Sr3SiO (Pnma): theory against experiment

Volume
- calculated, MACE-MPA-0 (machine-learned potential): 25.64 Å³/atom
- calculated, SevenNet-0 (machine-learned potential): 26.18 Å³/atom
- calculated, r2SCAN+rVV10: 25.33 Å³/atom
- calculated, PET-OMAD-S (machine-learned potential): 24.87 Å³/atom
- calculated, HSE06: 25.62 Å³/atom
- calculated, SevenNet-l3i5+D3(BJ) (machine-learned potential): 25.2 Å³/atom
- calculated, MACE-MPA-0+D3(BJ) (machine-learned potential): 24.78 Å³/atom
- calculated, r2SCAN: 25.66 Å³/atom
- calculated, PBEsol: 24.91 Å³/atom
- calculated, PBE: 26.05 Å³/atom
- calculated, r2SCAN+D4: 25.47 Å³/atom
- calculated, PBE0: 25.59 Å³/atom
- experiment: 25.54 Å³/atom (diffraction)

Band gap
- calculated, rMS-RPBEl: 0.59 eV
- calculated, PBE: 0.44 eV
- calculated, HSE06: 0.76 eV
- calculated, TASK: 1.17 eV
- calculated, r2SCAN: 0.56 eV
- calculated, BEEF-vdW: 0.38 eV
- calculated, BLYP: 0.37 eV
- calculated, r2SCANh: 0.98 eV
- calculated, GW (G0W0@r2SCAN): 0.94 eV
- calculated, LDA: 0.24 eV
- calculated, PBEsol: 0.28 eV
- calculated, PBEsol+D3(BJ): 0.28 eV
- calculated, SCAN0: 1.53 eV
- calculated, PBE0: 1.33 eV
- experiment: 0.84 eV (optical gap, from a Tauc plot for a direct gap, at room temperature, by diffuse reflectance, on a pressed powder)